Calculated properties

rhombohedral CdCl$_{6}$In$_{2}$Pb [R3, No. 146]; PBEsol; volume: 29.8 Å³/atom
monoclinic GaKSe$_{2}$ [C2/c, No. 15], +1.6% biaxial strain in the (001) plane; PET-OMAD-S (machine-learned potential); volume: 29.8 Å³/atom
stannite Cu$_{2}$SiTe$_{4}$Zn [I$\bar{4}$2m, No. 121]; SCAN+rVV10; volume: 25.9 Å³/atom
PbZnS2 [Pmn21], at 1 GPa; MACE-MPA-0 (machine-learned potential); volume: 26.3 Å³/atom
CuAuZnGeSe4 [I-4]; BEEF-vdW; volume: 24.7 Å³/atom
tetragonal CuPt$_{2}$ [I4/mmm, No. 139]; TM; volume: 13.8 Å³/atom
orthorhombic I$_{3}$In$_{2}$Na [Immm, No. 71], -1.5% biaxial strain in the (010) plane; PBEsol; volume: 36.5 Å³/atom
CaLaAg4 [Imm2]; PET-OMat-S (machine-learned potential); volume: 24.4 Å³/atom
monoclinic ordered NbS$_{1.5}$Se$_{0.5}$ [Pm, No. 6]; r²SCAN+D3(BJ); volume: 20.1 Å³/atom
TiNbRu3Ga [Amm2], -3% uniaxial strain along [001]; r2SCAN; volume: 14.4 Å³/atom
orthorhombic As$_{3}$Ga$_{3}$InN [Amm2, No. 38]; PBEsol; volume: 20.8 Å³/atom
Pd4CuGaAs [P4/mmm]; r²SCAN+SOC; volume: 15.0 Å³/atom
rhombohedral Hg$_{3}$PbSeTe$_{3}$ [R3m, No. 160]; vdW-DF3-opt1; volume: 36.2 Å³/atom
NaAuS3 [C2/c]; r2SCAN; volume: 24.2 Å³/atom
orthorhombic AgAl [Pnma, No. 62]; vdW-DF; volume: 18.9 Å³/atom; vs observed: AgAl (R-3m): volume 17.18 Å³/atom (diffraction)
monoclinic BiK$_{2}$LaTe$_{4}$ [P2/m, No. 10]; WC; volume: 36.9 Å³/atom
CrC2 [P6422]; PBEsol; volume: 7.0 Å³/atom
tetragonal CdLi$_{2}$SiTe$_{4}$ [I$\bar{4}$2m, No. 121]; r²SCANh; volume: 30.4 Å³/atom
orthorhombic Ge$_{3}$Ti$_{2}$Zn [Amm2, No. 38], -1% biaxial strain in the (100) plane; r²SCAN+SOC; volume: 15.5 Å³/atom
MnP-type rhodium monoarsenide; vdW-DF3-opt2; volume: 15.8 Å³/atom; vs observed: volume 15.09 Å³/atom (diffraction)
trigonal Ca$_{3}$HgTe$_{6}$Zn$_{2}$ [P3m1, No. 156]; PBEsol; volume: 35.9 Å³/atom
monoclinic ordered Hg$_{0.25}$Zn$_{0.75}$Se$_{0.5}$Te$_{0.5}$ [Cm, No. 8]; r2SCAN; volume: 27.2 Å³/atom
orthorhombic Al$_{7}$Ru [Pmmm, No. 47]; r²SCAN+SOC; volume: 15.1 Å³/atom
trigonal O$_{6}$RuSrTe [P312, No. 149], at 5 GPa; PBEsol; volume: 13.4 Å³/atom